First-principles data

When YScAl₄ [F-43m, #216] is calculated with HSE06 hybrid DFT, the Poisson's ratio (Hill average) is 0.193, the longitudinal speed of sound in a polycrystal is 7.152 km/s, the transverse speed of sound in a polycrystal is 4.410 km/s and the elastic Debye temperature is 541.1 K.

When MgPb₂SSe₂ [P3m1, #156] is calculated with DFT (PBEsol), the formation energy is -0.76 eV per atom.

When CaLaRu₂Sn₂ [P4mm, #99] (+3% biaxial strain in the (001) plane) is calculated with DFT (PBEsol), the density of states within about 0.2 eV of the Fermi level is 0.628 states/eV per atom, the energy relative to the unstrained cell is 23.23 meV/atom and the mean in-plane stress, positive in tension is 5.093 GPa.

We ran HSE06 hybrid DFT on SnGe [C2/m, #12] (at 4 GPa) and found that its volume is 26.9 Å³ per atom.

We ran HSE06 hybrid DFT on Sr₂CoZnO₂Se₂ [P3m1, #156] (-1% uniaxial strain along [11-20]) (remark: not the ground state) and found that its largest spin moment on one atom is 2.464 μB, its energy relative to the unstrained cell is 0.540 meV/atom and its uniaxial stress, positive in tension is -0.838 GPa.

When TaNO [C2/m, #12] (+1.2% biaxial strain in the (100) plane) is calculated with HSE06 hybrid DFT, the theoretical smallest direct gap is 3.507 eV. Measurements on unstrained TaNO (C2/m) find a smallest direct gap of 2.59 eV (powder, optical).

We ran r2SCAN meta-GGA on TaVMoRu [P4mm, #99] (+1.5% biaxial strain in the (100) plane, other dimensions held) and found that its density of states within about 0.2 eV of the Fermi level is 0.387 states/eV per atom, its mean Fermi velocity is 3.809 10⁵ m/s, its energy relative to the unstrained cell is 12.46 meV/atom and its mean in-plane stress, positive in tension is 8.490 GPa.

When InAl₃Sb₄ [Amm2, #38] is calculated with PBEsol on HSE06 bands + spin-orbit coupling, the electron mobility at 300 K (mean over directions) is 1130 cm²/(V s) and the hole mobility at 300 K (mean over directions) is 486.9 cm²/(V s).

We ran HISS on Sr₂Mg₂Pd₂SnGe₃ [C2, #5] and found that its density of states within about 0.4 eV of the Fermi level is 0.293 states/eV per atom and its energy of mixing from SrMgPdGe2 and SrMgPdSn2 in the I-4m2 structure is 4.709 meV/atom.

When Sc₃InY₂N₆ [Pmmm, #47] is calculated with PET-MAD-S 1.6 (machine-learned potential), the lowest optical phonon at the zone centre (negative if imaginary) is 109.3 cm⁻¹.

When PtNiAl₂ [Cm, #8] is calculated with HSEsol, the theoretical band gap is 0.00 eV.

We ran HSE06 hybrid DFT on W₂Nb [Cmcm, #63] (+2.4% biaxial strain in the (100) plane, other dimensions held) and found that its theoretical band gap is 0.00 eV.